Computed values

Crystal & Space group & System & Functional & Remark & Result & expt. \\
\hline
Mn$_{2}$O$_{3}$ (manganese(III) oxide) & R$\bar{3}$c & no spin & PBEsol & - & lattice constant a 4.546 Å; cell parameter along the c axis 14.05 Å; crystallographic density D$_{x}$ 6.254 g/cm³; average nearest-neighbor distance 1.854 Å & Mn2O3 (cubic, Ia-3): density = 4.81 g/cm³ \\
Ga$_{2}$NiPt$_{4}$Re & R$\bar{3}$m & - & PBEsol & doubtful & net magnetization 0.18 Bohr magnetons per atom & - \\
Al$_{2}$PSb & R3m & - & PET-MAD-S 1.6 (machine-learned potential) & - & average volume per atom 24.8 Å³ per atom & - \\
Br$_{4}$MgSr & R$\bar{3}$m & - & PET-MAD-S 1.6 (machine-learned potential) & without LO-TO splitting & maximum zone-center phonon frequency (no LO-TO splitting) 278 cm-1 & - \\
Ge$_{3}$N$_{8}$Si$_{3}$ & Cc & - & PBEsol & - & average volume per atom 11.5 Å³ per atom & - \\
SrMgSeTe & R3m & - & PET-OMat-S (machine-learned potential) & - & heat of formation -1.41 eV/atom & - \\
antifluorite Rb2S & Fm-3m & -1% biaxial strain in the (001) plane & PBEsol & - & computed minimum vertical band gap 2.303 eV & - \\
ordered In0.5Ga0.25Al0.25N & P3m1 & +1.5% biaxial strain parallel to (11-20) & PBE & - & electron band mass 0.07 m₀ & - \\
AsB$_{2}$GaSb$_{2}$ & Imm2 & - & HSE06@PBE & - & computed E$_{gap}$ 0.95 eV & - \\
MoS$_{9}$W$_{2}$ & Cmmm & at 0.5 GPa & GFN1-xTB (tight binding) & - & density of states within about 0.4 eV of the Fermi energy 0.507 states/eV per atom & - \\
ZrVSe2Te2 & Pm & - & PBE+D3(BJ) & - & heat of formation -0.77 eV/atom & - \\
MoN$_{8}$Nb$_{7}$ & Pmmm & - & PBEsol & - & crystallographic density D$_{x}$ 8.554 g/cm³; average nearest-neighbor distance 2.176 Å; lattice constant a 3.093 Å; b-axis length 6.162 Å; cell parameter along the c axis 8.741 Å; average distance from the Mo site to its 6 nearest neighbors 2.176 Å & - \\
Bi$_{4}$GdLa$_{3}$Pt$_{4}$ & P$\bar{4}$3m & +1.5% uniaxial strain along [001] & PBE & - & average volume per atom 27.9 Å³ per atom & - \\
AlAs$_{2}$B & Amm2 & - & rVV10 & doubtful & electron band mass 0.20 m₀ & - \\
Cl$_{2}$Li$_{5}$PS$_{4}$ & Amm2 & - & LDA & - & average volume per atom 17.3 Å³ per atom & - \\
CdCO$_{3}$ (cadmium carbonate) & Pnma & on the lattice of SrCO3 & PBE & - & electron band mass 0.62 m₀ & - \\
beta-K2CO3 & C2/c & +1.5% uniaxial strain along [010] & r2SCAN & - & average volume per atom 15.6 Å³ per atom & unstrained K2CO3 (P21/c): volume = 15.66 Å³/atom (diffraction) \\
CoPt2RuSi4 & Pm & at 6 GPa & r2SCAN & - & density of states within about 0.2 eV of the Fermi energy 0.184 states/eV per atom; spin polarization around the Fermi energy 23.94 %; largest single-site spin moment (m$_{max}$) 0.235 μ_B & - \\
CdCaF4 & Cmmm & - & PBEsol & - & average high-frequency dielectric constant 2.333 & - \\
moschelite (mercurous iodide) & - & at 3 GPa & vdW-DF-cx & - & electron band mass 0.15 m₀ & - \\
NbO$_{4}$W & Pmn2$_{1}$ & - & PBEsol & - & density of states within about 0.4 eV of the Fermi energy 0.426 states/eV per atom & - \\
GeO$_{8}$Si$_{3}$ & C2 & - & PBE & - & hole effective mass m$_{h}$* harmonically averaged over directions 2.362 m₀ & - \\
SeTeW & P3m1 & -1.2% biaxial strain in the (0001) plane & HSE06@PBE & doubtful: the step to a band edge, which was taken from another method's bands, may not hold here & computed E$_{gap}$ 1.04 eV & - \\
hexagonal yttrium orthoaluminate & - & - & optB88-vdW & - & average volume per atom 11.9 Å³ per atom & volume = 12.34 Å³/atom (diffraction) \\
AlAsInP & R3m & - & LDA & - & hole effective mass m$_{h}$* harmonically averaged over directions 0.158 m₀ & - \\
FeNiSe$_{2}$ & P$\bar{3}$m1 & - & PBEsol & - & computed E$_{gap}$ 0.00 eV & - \\
TaRe2S5Se & - & sheet & PBEsol & doubtful & workfunction 4.62 eV & - \\
Bi$_{4}$CaMn$_{2}$Sr & P4mm & -2.4% uniaxial strain along [100] & PBE & not the ground state & net magnetization 0.99 Bohr magnetons per atom & - \\
CdHgSeTe & Pmm2 & - & HSE06 & - & computed E$_{gap}$ 0.49 eV & - \\
Ga$_{3}$Nb & I4/mmm & - & MS2 & - & density of states within about 0.2 eV of the Fermi energy 0.138 states/eV per atom & - \\
SSeZr & P3m1 & +1.2% uniaxial strain along [11-20] & HSE06 & - & computed minimum vertical band gap 1.916 eV & - \\
GeMgO$_{4}$Zn$_{2}$ & P$\bar{4}$2m & - & PBEsol & - & computed minimum vertical band gap 1.137 eV & - \\